First-principles data

Compound & Symmetry & Case & Method & Remark & Result & experimental value \\
\hline
L12 Ni3Pt & Pm-3m & - & PET-OMat-S (machine-learned potential) & - & G$_{Hill}$ 89.01 GPa; Young's modulus E in the Hill approximation 233.5 GPa; elastic stiffness constant C$_{11}$ 284.3 GPa; elastic stiffness constant C$_{12}$ 168.1 GPa; elastic stiffness constant C$_{44}$ 118.5 GPa & - \\
Sr$_{2}$AlBiO$_{6}$ & P4/mmm, no. 123 & - & PBEsol & - & G$_{Hill}$ 92.38 GPa; Young's modulus E in the Hill approximation 227.0 GPa; elastic stiffness constant C$_{11}$ 290.2 GPa; elastic stiffness constant C$_{12}$ 67.51 GPa; elastic stiffness constant C$_{13}$ 72.34 GPa; elastic stiffness constant C$_{33}$ 251.7 GPa & - \\
V$_{2}$MnCoAs$_{2}$ & R3m, no. 160 & - & MACE-MPA-0 (machine-learned potential) & - & G$_{Hill}$ 50.14 GPa; Young's modulus E in the Hill approximation 137.4 GPa; elastic stiffness constant C$_{11}$ 245.9 GPa; elastic stiffness constant C$_{12}$ 150.2 GPa; elastic stiffness constant C$_{13}$ 139.7 GPa; elastic stiffness constant C$_{33}$ 236.1 GPa & - \\
CoAg$_{2}$Al & P3m1, no. 156 & - & EAM (force field) & - & G$_{Hill}$ 38.92 GPa; Young's modulus E in the Hill approximation 104.8 GPa; elastic stiffness constant C$_{11}$ 190.7 GPa; elastic stiffness constant C$_{12}$ 103.7 GPa; elastic stiffness constant C$_{13}$ 73.80 GPa; elastic stiffness constant C$_{33}$ 155.9 GPa & - \\
magnesium tin nitride (MgSnN$_{2}$) & P3m1, no. 156 & - & r²SCAN & - & G$_{Hill}$ 62.86 GPa; Young's modulus E in the Hill approximation 161.7 GPa; elastic stiffness constant C$_{11}$ 228.5 GPa; elastic stiffness constant C$_{12}$ 94.10 GPa; elastic stiffness constant C$_{13}$ 71.20 GPa; elastic stiffness constant C$_{33}$ 207.1 GPa & - \\
MnFeCo$_{3}$Ni$_{3}$ & P4mm, no. 99 & - & PET-OMat-S (machine-learned potential) & - & G$_{Hill}$ 79.51 GPa; Young's modulus E in the Hill approximation 206.0 GPa; elastic stiffness constant C$_{11}$ 223.2 GPa; elastic stiffness constant C$_{12}$ 151.0 GPa; elastic stiffness constant C$_{13}$ 135.9 GPa; elastic stiffness constant C$_{33}$ 221.3 GPa & - \\
gallium antimonide (GaSb) & P6$_{3}$/mmc, no. 194 & - & PET-OMAD-S (machine-learned potential) & - & G$_{Hill}$ 7.69 GPa; Young's modulus E in the Hill approximation 22.17 GPa; relative energy vs. the wurtzite polymorph 186.1 meV/atom & GaSb (phase not stated): shear modulus 34.2 GPa (isotropic average); GaSb (zincblende, F-43m): Young's modulus 88 GPa (isotropic polycrystal average) \\
Hf$_{2}$SnGeO$_{8}$ & Cmmm, no. 65 & - & MACE-MPA-0 (machine-learned potential) & - & G$_{Hill}$ 97.91 GPa; Young's modulus E in the Hill approximation 250.3 GPa; Poisson's ratio (Voigt–Reuss–Hill average) 0.278; longitudinal wave velocity of the polycrystalline aggregate 6.371 km/s; polycrystalline shear wave velocity 3.532 km/s; Debye temperature Θ$_{D}$ from the average sound velocity 512.7 K & - \\
PdAg$_{7}$ & Pmm2, no. 25 & - & EAM (force field) & - & G$_{Hill}$ 32.51 GPa; Young's modulus E in the Hill approximation 88.54 GPa & - \\
ZrTa$_{7}$C$_{8}$ & I4/mmm, no. 139 & - & MACE-MPA-0 (machine-learned potential) & - & G$_{Hill}$ 219.3 GPa; Young's modulus E in the Hill approximation 548.8 GPa; elastic stiffness constant C$_{11}$ 727.3 GPa; elastic stiffness constant C$_{12}$ 187.7 GPa; elastic stiffness constant C$_{13}$ 188.8 GPa; elastic stiffness constant C$_{33}$ 727.6 GPa & - \\
Al$_{2}$InN$_{3}$ & Immm, no. 71 & - & PBEsol & - & G$_{Hill}$ 144.9 GPa; Young's modulus E in the Hill approximation 358.0 GPa; Poisson's ratio (Voigt–Reuss–Hill average) 0.235; longitudinal wave velocity of the polycrystalline aggregate 8.400 km/s; polycrystalline shear wave velocity 4.943 km/s & - \\
PdPt2Si3 & P4mm & - & SevenNet-l3i5 (machine-learned potential) & - & G$_{Hill}$ 21.93 GPa; Young's modulus E in the Hill approximation 63.28 GPa; elastic stiffness constant C$_{11}$ 178.4 GPa; elastic stiffness constant C$_{12}$ 174.3 GPa; elastic stiffness constant C$_{13}$ 169.4 GPa; elastic stiffness constant C$_{33}$ 331.2 GPa & - \\
VTa$_{2}$MoSi$_{8}$ & P4/mmm, no. 123 & - & PET-OMat-S (machine-learned potential) & - & G$_{Hill}$ 126.6 GPa; Young's modulus E in the Hill approximation 307.7 GPa; elastic stiffness constant C$_{11}$ 263.3 GPa; elastic stiffness constant C$_{12}$ 161.2 GPa; elastic stiffness constant C$_{13}$ 98.40 GPa; elastic stiffness constant C$_{33}$ 382.4 GPa & - \\
CoPdSi$_{2}$ & Pmn2$_{1}$, no. 31 & - & MACE-MPA-0 (machine-learned potential) & - & G$_{Hill}$ 70.55 GPa; Young's modulus E in the Hill approximation 186.2 GPa & - \\
ZrVCl6 & Fm-3m & - & SevenNet-0 (machine-learned potential) & not the ground state & G$_{Hill}$ 13.87 GPa; Young's modulus E in the Hill approximation 36.21 GPa; elastic stiffness constant C$_{11}$ 61.95 GPa; elastic stiffness constant C$_{12}$ 15.56 GPa; elastic stiffness constant C$_{44}$ 9.70 GPa; Poisson's ratio (Voigt–Reuss–Hill average) 0.305 & - \\
InGaS2 & P63mc & - & PET-MAD-S 1.6+D3(BJ) (machine-learned potential) & - & G$_{Hill}$ 19.94 GPa; Young's modulus E in the Hill approximation 50.25 GPa; elastic stiffness constant C$_{11}$ 95.06 GPa; elastic stiffness constant C$_{12}$ 31.23 GPa; elastic stiffness constant C$_{13}$ 12.93 GPa; elastic stiffness constant C$_{33}$ 41.96 GPa & - \\
Sn$_{2}$Ge$_{5}$Si$_{5}$ & P3m1, no. 156 & - & GFN1-xTB (tight binding) & - & G$_{Hill}$ 29.79 GPa; Young's modulus E in the Hill approximation 78.27 GPa; elastic stiffness constant C$_{11}$ 110.5 GPa; elastic stiffness constant C$_{12}$ 52.45 GPa; elastic stiffness constant C$_{13}$ 43.34 GPa; elastic stiffness constant C$_{33}$ 131.6 GPa & - \\
PbSiGe$_{2}$ & P3m1, no. 156 & - & PET-OMat-S (machine-learned potential) & - & G$_{Hill}$ 26.53 GPa; Young's modulus E in the Hill approximation 66.98 GPa; elastic stiffness constant C$_{11}$ 82.28 GPa; elastic stiffness constant C$_{12}$ 31.92 GPa; elastic stiffness constant C$_{13}$ 24.86 GPa; elastic stiffness constant C$_{33}$ 95.40 GPa & - \\
Al3PSb2 & Imm2 & on the lattice of Ga3PSb2 & PET-OMat-S (machine-learned potential) & - & G$_{Hill}$ 33.09 GPa; Young's modulus E in the Hill approximation 83.31 GPa; Poisson's ratio (Voigt–Reuss–Hill average) 0.259; longitudinal wave velocity of the polycrystalline aggregate 5.250 km/s; polycrystalline shear wave velocity 2.994 km/s; Debye temperature Θ$_{D}$ from the average sound velocity 331.7 K & - \\
ScTa$_{2}$Fe & P4/mmm, no. 123 & - & SevenNet-l3i5 (machine-learned potential) & - & G$_{Hill}$ 23.11 GPa; Young's modulus E in the Hill approximation 65.81 GPa; elastic stiffness constant C$_{11}$ 185.2 GPa; elastic stiffness constant C$_{12}$ 133.9 GPa; elastic stiffness constant C$_{13}$ 124.5 GPa; elastic stiffness constant C$_{33}$ 166.9 GPa & - \\
FeCoPtNi & Pmmm, no. 47 & - & MACE-MPA-0 (machine-learned potential) & - & G$_{Hill}$ 101.9 GPa; Young's modulus E in the Hill approximation 262.6 GPa & - \\
TiIrGe$_{2}$ & Pmn2$_{1}$, no. 31 & - & PET-OMat-S (machine-learned potential) & - & G$_{Hill}$ 40.10 GPa; Young's modulus E in the Hill approximation 109.8 GPa; Poisson's ratio (Voigt–Reuss–Hill average) 0.369; longitudinal wave velocity of the polycrystalline aggregate 4.462 km/s; polycrystalline shear wave velocity 2.030 km/s; Debye temperature Θ$_{D}$ from the average sound velocity 268.0 K & - \\
InGa$_{3}$Al$_{2}$P$_{6}$ & P3m1, no. 156 & - & GFN1-xTB (tight binding) & - & G$_{Hill}$ 33.86 GPa; Young's modulus E in the Hill approximation 87.63 GPa; elastic stiffness constant C$_{11}$ 119.8 GPa; elastic stiffness constant C$_{12}$ 51.80 GPa; elastic stiffness constant C$_{13}$ 39.53 GPa; elastic stiffness constant C$_{33}$ 136.8 GPa & - \\
YPb3 & Pm-3m & - & PBE & - & G$_{Hill}$ 9.63 GPa; Young's modulus E in the Hill approximation 27.12 GPa; elastic stiffness constant C$_{11}$ 53.63 GPa; elastic stiffness constant C$_{12}$ 46.55 GPa; elastic stiffness constant C$_{44}$ 18.33 GPa; Poisson's ratio (Voigt–Reuss–Hill average) 0.408 & - \\
Cu2InAlO4 & P-3m1 & - & PBE & - & G$_{Hill}$ 47.61 GPa; Young's modulus E in the Hill approximation 128.7 GPa; elastic stiffness constant C$_{11}$ 197.6 GPa; elastic stiffness constant C$_{13}$ 95.66 GPa; elastic stiffness constant C$_{33}$ 397.4 GPa & - \\
Al$_{2}$InGaS$_{6}$ & P$\bar{6}$m2, no. 187 & - & MACE-MPA-0 (machine-learned potential) & - & G$_{Hill}$ 18.60 GPa; Young's modulus E in the Hill approximation 51.79 GPa; elastic stiffness constant C$_{11}$ 116.4 GPa; elastic stiffness constant C$_{12}$ 106.9 GPa; elastic stiffness constant C$_{13}$ 36.82 GPa; elastic stiffness constant C$_{33}$ 134.6 GPa & - \\
cubic CsPbBr3 & Pm-3m & - & MACE-MPA-0 (machine-learned potential) & - & G$_{Hill}$ 7.96 GPa; Young's modulus E in the Hill approximation 21.20 GPa; elastic stiffness constant C$_{11}$ 44.87 GPa; elastic stiffness constant C$_{12}$ 8.96 GPa; elastic stiffness constant C$_{44}$ 4.29 GPa; Poisson's ratio (Voigt–Reuss–Hill average) 0.331 & C44 2.45 GPa (at 420 K, by inelastic neutron scattering, on a single crystal); CsPbBr3 (Pnma): Young's modulus 15.8 GPa \\
SnGe$_{2}$O$_{6}$ & C2, no. 5 & - & TPSS & - & G$_{Hill}$ 14.86 GPa; Young's modulus E in the Hill approximation 37.22 GPa; Poisson's ratio (Voigt–Reuss–Hill average) 0.252; longitudinal wave velocity of the polycrystalline aggregate 3.260 km/s; polycrystalline shear wave velocity 1.876 km/s & - \\
Al$_{4}$PAs$_{3}$ & P$\bar{4}$3m, no. 215 & - & GFN1-xTB (tight binding) & - & G$_{Hill}$ 30.48 GPa; Young's modulus E in the Hill approximation 79.74 GPa; elastic stiffness constant C$_{11}$ 95.45 GPa; elastic stiffness constant C$_{12}$ 56.21 GPa; elastic stiffness constant C$_{44}$ 40.95 GPa; Poisson's ratio (Voigt–Reuss–Hill average) 0.308 & - \\
chromium disilicide (CrSi$_{2}$) & P6$_{4}$22, no. 181 & - & r²SCAN & - & G$_{Hill}$ 176.8 GPa; Young's modulus E in the Hill approximation 418.2 GPa; elastic stiffness constant C$_{11}$ 455.4 GPa; elastic stiffness constant C$_{12}$ 75.00 GPa; elastic stiffness constant C$_{13}$ 115.3 GPa & shear modulus 153.3 GPa (single crystal), Young's modulus 354.6 GPa, C11 372.2 GPa (single crystal), C12 45.3 GPa (single crystal), C13 82.6 GPa (single crystal) \\
wurtzite gallium(III) nitride & - & on the lattice of AlN & PET-OMat-S (machine-learned potential) & - & G$_{Hill}$ 111.0 GPa; Young's modulus E in the Hill approximation 291.4 GPa; elastic stiffness constant C$_{11}$ 420.8 GPa; elastic stiffness constant C$_{12}$ 196.3 GPa; elastic stiffness constant C$_{13}$ 163.5 GPa; elastic stiffness constant C$_{33}$ 450.0 GPa & unstrained GaN (P63mc): shear modulus 118 GPa, Young's modulus 295 GPa (nanoindentation), C12 145 GPa (298 K), C13 106 GPa (single crystal, 300 K); unstrained GaN (hexagonal, P63mc): C11 377 GPa (single crystal); unstrained GaN (wurtzite, P63mc): C33 398 GPa (single crystal, bulk) \\
MgZnSe$_{2}$ & R$\bar{3}$m, no. 166 & - & PET-MAD-S 1.6 (machine-learned potential) & doubtful: the cell is unstable against strain in DFT & G$_{Hill}$ 31.66 GPa; Young's modulus E in the Hill approximation 82.74 GPa; elastic stiffness constant C$_{11}$ 120.9 GPa; elastic stiffness constant C$_{12}$ 51.83 GPa; elastic stiffness constant C$_{13}$ 41.69 GPa; elastic stiffness constant C$_{33}$ 130.0 GPa & - \\